Computed values

- InAlP₂ (space group P3m1, no. 156), Zn_Al center, doped with 25% zinc: WC theoretical widest gap near the Fermi level 1.357 eV, theoretical gap between filled and empty levels 0.000 eV [measured: Al0.5In0.5P (alloy, F-43m): smallest direct gap = 2.69 eV (film, 5 K)]
- Ba₃SrCo₄O₁₂ (space group Pm, no. 6), Fe_Co center (site 1 of 4), doped with 25% iron: r2SCAN density of states within about 0.4 eV of the Fermi level 0.264 states/eV per atom, spin polarisation near the Fermi level -85.16 %, net spin moment of the cell 5 μB, largest spin moment on one atom 2.131 μB
- fcc iridium (space group Fm-3m, no. 225), (0 0 1) surface plane, 13.4-Å-thick slab: PBEsol work function 5.7 eV [measured: work function = 5.67 eV (fcc, single crystal, (001) face)]
- WGeSi (space group I4mm, no. 107), (1 0 0) surface plane, 9.8-Å-thick slab: optB86b-vdW (remark: doubtful: it includes the strain energy of another functional's geometry) surface energy 2.6 J/m²
- Hf3ZrSe4Te3S, sheet: HSEsol (remark: doubtful: the step to a band edge, which was taken from another method's bands, may not hold here) electron affinity 5.0 eV
- MgAg2 (space group Immm), (001) surface, 17.7 Å film: LDA density of states within about 0.2 eV of the Fermi level 0.306 states/eV per atom
- WMo₂ (space group I4/mmm, no. 139), (1 1 0) surface plane, 6.6-Å-thick slab: PBEsol density of states within about 0.2 eV of the Fermi level 1.010 states/eV per atom
- Ge₃Si (space group P3m1, no. 156): r2SCAN0 theoretical widest gap near the Fermi level 1.375 eV, theoretical gap between filled and empty levels 1.375 eV
- molybdomenite (lead(II) selenite): LDA (remark: doubtful) hole mass (harmonic mean over directions) 1.980 m_e
- β-trigermanium tetranitride, (0001) surface plane, 6.2-Å-thick slab: PBE electron affinity 5.0 eV
- aluminum monophosphide, isolated sheet: revTPSS electron affinity 2.8 eV
- diamond-cubic germanium, neutral Hᵢ center, 32-site supercell, all Δμ = 0 relative to the elemental phases: MACE-MPA-0 (machine-learned potential) defect formation energy 1.2 eV
- InGaAlP₃ (space group Cm, no. 8), (0 1 0) surface plane, 4.0-Å-thick slab: PBE surface energy 0.6 J/m²
- Ga₂Al₃P₃As₂ (space group Cm, no. 8): PBEsol bulk modulus 80 GPa
- wurtzite AlN (space group P63mc), (10-10) surface, 8.1 Å film: revTPSS ionization potential 5.6 eV [measured: AlN (P63mc): ionisation energy = 9.5 eV (air-exposed epitaxial film, unchanged after sputter and anneal, synchrotron ARUPS)]
- CaMg2Bi2 (space group P-3m1), (11-20) surface, 9.5 Å film: PET-MAD-S 1.6 (machine-learned potential) surface energy 0.6 J/m²